First-principles data

crystal; space group; system; theory; remark; result; experimental value
Mg3ZnO4; P4/mmm; -; rigid-ion Morse (force field); -; E − E(R-3m) 1.00 meV per atom; -
ZrTi3Si2Ge2; Pmm2; -; PET-OMat-S (machine-learned potential); -; volume 16 Å³/atom; -
ZrTiGeSi3; C2; (001) biaxial strain, ε = -2%; GGA-PBE; -; volume 15 Å³/atom; -
Cd2Zn4S3Te3; Cm; +1% biaxial strain in the (001) plane; r2SCAN+D3(BJ)-ATM; -; average electron effective mass 0.14 mₑ; -
zinc blende AlAs; F-43m; (001) biaxial strain, ε = +0.5%; WC; -; lowest q = 0 optical phonon frequency ν_opt (minus sign if imaginary) 351.2 cm⁻¹; -
CuInAsCl; I2_12_12_1; (100) in-plane biaxial strain of +2%, no out-of-plane cell relaxation; LDA; doubtful; density of states within about 0.2 eV of the Fermi energy 0.029 states/eV per atom; -
cubic Cs3Sb; Fm-3m; +2.4% uniaxial strain along [110], other dimensions held; GGA-PBEsol; -; computed Eg^dir 1.099 eV; unstrained Cs3Sb (alloy, Fd-3m): band gap 1.6 eV (300 K)
CuCo2Te4; Fd-3m; -; GGA-PBE; -; computed band gap 0.0 eV; -
wurtzite AlN; -; -; PW91; doubtful: it includes the strain energy of another functional's geometry; E_form -1.4 eV atom⁻¹; formation enthalpy -318 kJ/mol (hexagonal, 298 K)
ScAlO3; R3c; -; GW (G0W0@PBE); -; computed band gap 7.2 eV; -
TiVO4; Imm2; -; PET-OMat-S (machine-learned potential); -; E − E(P2) -69.59 meV per atom; -
Pb2SnSSe2; Immm; ε_[100] = +1.5%, uniaxial; GGA-PBE; -; "strain energy 1.164 meV per atom; applied uniaxial stress (σ > 0 for tension) 0.854 GPa"; -
Zn3SeTe2; P3m1; (0001) biaxial strain, ε = -2%; SevenNet-0 (machine-learned potential); -; volume 27 Å³/atom; -
Sb2S3; -; freestanding sheet, uniaxially strained in-plane by +2%, normal to a shortest lattice vector, remaining dimensions unchanged; HSE; -; ionization energy 5.8 eV; -
SrPbZr2O6; Pmm2; -0.8% biaxial strain in the (010) plane; LDA; doubtful; directionally averaged hole effective mass (harmonic mean) 1.732 mₑ; -
YCr4Mn3O12; Im-3; -; PBE+U; -; E_form -2.4 eV atom⁻¹; -